First-principles data

formula, space group, functional, remark, volume [Å3/atom], expt.
CsBrF, I4/mmm, PBEsol, -, 30, -
Pb2SrCaTe4, P2/m, r²SCAN, -, 35, -
HfNbPt14, Cmmm, PBEsol, -, 15, -
TaNbSnO6, Cm, r²SCAN, -, 15, -
indium(III) oxide, P63/mmc, PBEsol, -, 13, In2O3 (R-3c): volume = 12.61 Å³/atom (diffraction)
Li3WO3F3, R3, r²SCANh, -, 10, -
ZrCuAl, P-62m, EAM (force field), doubtful: it relaxed to a cell whose proportions differ from the given one's by over 8%, 16, -
Ga3AlAs3Sb, R3m, r²SCAN, -, 24, -
Ga2BN3, Imm2, PBEsol, -, 9, -
RbAlPH, P63mc, PBEsol, -, 21, -
Fe3Ni5, Cmmm, PBEsol, -, 11, -
ScAu2Zn, Fm-3m, r²SCAN, -, 17, -
Ta2MoWSi2C6, Cm, HSE06, -, 12, -
EuCo2Si2, I4/mmm, HSE12, -, 16, -
Fe5Ge3, Im-3m, r²SCAN, doubtful, 12, -
Ag2In3, P4/mbm, r²SCAN, -, 23, -
BaHBr2, Pm, vdW-DF2, -, 32, -
Ti4Ru8Sn3Ge, Pm-3m, r²SCAN, -, 15, -
TaAg5Pt3, Imm2, PET-OMAD-S (machine-learned potential), -, 16, -
CaAgBi, Pnma, r²SCAN+D3(BJ)-ATM, -, 26, -
CaAu2AgAl2, P-3m1, r²SCAN, -, 20, -
Co3Cu, P4/mmm, MEAM (force field), -, 11, -
Mn4GaGe, Cmcm, SevenNet-l3i5 (machine-learned potential), -, 14, -
Ni2PdCd4, I4/mmm, PBEsol, -, 16, -
Cu2Ni5, C2/m, MACE-MPA-0 (machine-learned potential), -, 11, -
Ca2Pd6Ga, C2/m, PET-MAD-S 1.6 (machine-learned potential), -, 18, -
ScCu2Al3, P6/mmm, HSE06, -, 16, -
Zr4O4Te3S, Cm, rev-vdW-DF2, -, 19, -
stannic oxide, P42/nmc, LDA, -, 11, SnO2 (P42/mnm): volume = 11.92 Å³/atom (diffraction)
IrPdNi2Si2, P4mm, LDA, -, 12, -
SiBiTe3, P-31m, PBEsol+D3, -, 31, -
CuFe2S3, Pnma, PBEsol, -, 15, -